Computed values

Crystal  Symmetry  System  Theory  Remark  Result  measured
ScTe₂  Immm  +1.5% uniaxial deformation along [010]  LDA  -  DOS near EF (about ±0.2 eV) 0.355 states/eV per atom  -
Zn₂Ti₂SnO₈  C2/m  -  SevenNet-0 (machine-learned potential)  without LO-TO splitting  highest Γ-point phonon frequency 658 cm⁻¹  -
In₃Se  I4/mmm  -  PBEsol  -  DOS near EF (about ±0.2 eV) 0.338 states/eV per atom; total-energy difference E − E_Imm2 54.11 meV atom⁻¹  -
Ba4Zr3S10  I4/mmm  +3% uniaxial strain along [110]  CHGNet 0.3.0 (machine-learned potential)  -  E_strain 3.104 meV atom⁻¹; uniaxial normal stress (compression negative) 1.139 GPa  -
Ti₂Te₃  R3̄  biaxial ε∥ = -1.5%, (101̄0) plane  LDA  -  calculated bandgap energy 0.0 eV  -
Ge₂H₁₂B₂N₂  P2₁/c  at p = 1 GPa  r²SCAN+rVV10  -  effective mass of electrons 0.62 mₑ  -
W₂RhNi₈  C2/m  -  HSE06  -  DOS near EF (about ±0.4 eV) 0.574 states/eV per atom  -
CoV₃P₄  Pm  -  r2SCAN  -  mean distance between the cobalt site and the 6 closest atoms 2.328 Å  -
CaMg₅Se₆  C2/m  under biaxial strain of +1.6% in the (100) plane, other dimensions fixed  PET-MAD-S 1.6 (machine-learned potential)  -  E_strain 4.970 meV atom⁻¹; ⟨σ∥⟩ (tension positive) 2.267 GPa  -
KLiSn4Br10  I422  -  MACE-MPA-0 (machine-learned potential)  -  ΔHf -1.1 eV atom⁻¹  -
ordered Ba₀.₅Sr₀.₅Cd  R3m  -  MACE-MPA-0 (machine-learned potential)  -  volume per atom 43 Å³/atom  -
InWN₃  Pmc2₁  biaxial ε∥ = +2%, (001) plane  PET-OMAD-S (machine-learned potential)  -  volume per atom 13 Å³/atom  -
C₄F₆  R3̄m  at p = 4.5 GPa  r²SCAN+D3(BJ)  doubtful  effective mass of electrons 3.42 mₑ  -
Cu2SrSnSe4  I-42m  at 2 GPa  r2SCAN  -  relative volume variation -5.267 %  -
ordered Ta₀.₂₅Nb₀.₇₅S₂  Imm2  -  r²SCAN+D3(BJ)  -  cell length a 3.326 Å; lattice constant b 23.95 Å; cell parameter along the c axis 5.770 Å; crystallographic density Dx 5.175 g/cm^3; mean nearest-neighbour (NN) spacing 2.463 Å; shortest S nearest-neighbour distance 2.445 Å  -
Mn₃Cu  Pmmn  -  PBEsol  doubtful  cell length a 3.990 Å; lattice constant b 4.964 Å; cell parameter along the c axis 4.316 Å; crystallographic density Dx 8.871 g/cm^3; mean nearest-neighbour (NN) spacing 2.445 Å; shortest Mn nearest-neighbour distance 2.439 Å  -
CuOF  C2/m  -  HSE06  -  net spin moment 0.3 Bohr magnetons per atom  -
MgPb₃SnS₅  R3m  -  MACE-MPA-0 (machine-learned potential)  -  B0 53 GPa  -
chalcopyrite CuAlSe2  I-42d  +0.5% uniaxial strain along [001]  HSE06  -  calculated Eg^dir 2.300 eV; direction-averaged hole mass mh (harmonic mean) 0.479 mₑ; E_strain 0.072 meV atom⁻¹; uniaxial normal stress (compression negative) 0.222 GPa  unstrained CuAlSe2 (I-42d): band gap 2.5 eV (optical absorption and thermoreflectance)
Au₄AlGa₃O₈  P1  -  PBEsol  -  calculated Eg^dir 0.151 eV  -
VSnPtSe6  Cm  spins alternating (001) planes  HSE12  -  net spin moment 0.0 Bohr magnetons per atom  -
C20H14MnS10  P-1  -  HSE06  -  calculated bandgap energy 0.2 eV  -
Li2BaSiO4  I-42m  +1% biaxial strain in the (100) plane  r²SCAN+rVV10  -  E_strain 0.879 meV atom⁻¹; ⟨σ∥⟩ (tension positive) 1.356 GPa  -
MgPd₂  Pnma  -  EAM (force field)  doubtful: it relaxed to a cell whose proportions differ from the given one's by over 8%  volume per atom 17 Å³/atom  -